First-principles data

With DFT (LDA), we obtain for Mg4H2O5 (#164) (uniaxial [1-100] strain of +1.5%) a computed smallest direct gap of 4.106 eV. Calculations on NbNa3S4 (#217) with DFT-PBE yield a computed smallest direct gap of 1.760 eV. Calculations on SnHf2SiO8 (#119) with DFT-PBEsol yield a computed smallest direct gap of 3.478 eV. Calculations on NbKO3 (#221) (+3% (001) biaxial strain, out-of-plane dimension fixed) with DFT-HSE06 yield a computed smallest direct gap of 3.237 eV. With GW (G₀W₀@LDA), we obtain for PtHfS4 (#10) (+1.6% (100) biaxial strain) (remark: doubtful: the step to a band edge, which was taken from another method's bands, may not hold here) a computed smallest direct gap of 1.466 eV. With DFT-PBEsol, we obtain for Ge3ZrTi2O9 (#123) a computed smallest direct gap of 1.257 eV. With GW (G₀W₀@PBE), we obtain for InP2N3 (#8) a computed smallest direct gap of 1.396 eV. With GW (G₀W₀@PBE), we obtain for HfGeO4 (#119) a computed smallest direct gap of 4.785 eV. Calculations on AlGaBN3 (#156) with HSE06@PBE yield a computed smallest direct gap of 4.582 eV. With HSE06@PBE, we obtain for Sn3Sr2BaO9 (#123) (+2.4% [110] uniaxial strain, lateral dimensions fixed) a computed smallest direct gap of 3.165 eV. With r²SCANh, we obtain for MgGeSb2 (Pna21) (-1% biaxial strain in the (001) plane) a computed smallest direct gap of 1.261 eV. With optB88-vdW, we obtain for SnZnP2 (#122) (in the unit cell of ZnGeP2) a computed smallest direct gap of 1.004 eV. In experiments on unstrained SnZnP2 (chalcopyrite, I-42d), the band gap is 1.45 eV. Calculations on HfSnSi2O8 (#44) (in the unit cell of SnGeSi2O8) with DFT-PBE yield a computed smallest direct gap of 3.590 eV. Calculations on Al2GaP3 (#156) with HSE06@PBE yield a computed smallest direct gap of 2.842 eV. Calculations on zincblende GaP (#216) with HSEsol yield a computed smallest direct gap of 2.848 eV. In experiments on it, the smallest direct gap is 2.78 eV (E0 end point of the alloy series). Calculations on hexagonal BN (+1.8% shear, axes [1-100] and [11-20]) with HSE06@PBE yield a computed smallest direct gap of 4.860 eV. Measurements on BN (hexagonal (layered), P63/mmc) find a smallest direct gap of 6.42 eV (film, 300 K, photocurrent excitation spectroscopy). With GLLB-SC, we obtain for ferroelectric NbLiO3 (#161) (-3% (11-20) biaxial strain) a computed smallest direct gap of 6.072 eV. In experiments on unstrained NbLiO3 (R3c), the smallest direct gap is 4.0 eV (single crystal, 298 K, direct transition). With HSE06@PBE, we obtain for alpha-quartz SiO2 (P3221) (+2% biaxial strain in the (0001) plane) a computed smallest direct gap of 7.877 eV. Experiment gives unstrained SiO2 (P42/mnm) an optical gap of 8.75 eV (single crystal, 290 K, optical absorption threshold). With HSE06@PBE, we obtain for AlInO3 (#155) (-3% (0001) biaxial strain) a computed smallest direct gap of 4.808 eV. Calculations on WMoSe3Te (P3m1) (-1.5% uniaxial strain along [1-100]) with GW (G₀W₀@LDA) (remark: doubtful) yield a computed smallest direct gap of 1.283 eV. With TPSS, we obtain for ZrSrO2 (#160) a computed smallest direct gap of 0.711 eV. Calculations on BAl3As4 (Amm2) with HSE06@PBE yield a computed smallest direct gap of 1.194 eV. With DFT-r2SCAN, we obtain for HfO2 (P42/nmc) (+1.6% uniaxial strain along [100]) a computed smallest direct gap of 5.271 eV. Measurements on unstrained HfO2 (monoclinic, P21/c) find a smallest direct gap of 5.61 eV (powder, 300 K, diffuse reflectance). With DFT-r2SCAN, we obtain for SnAl4O8 (#12) (+0.75% (001) biaxial strain) a computed smallest direct gap of 4.316 eV.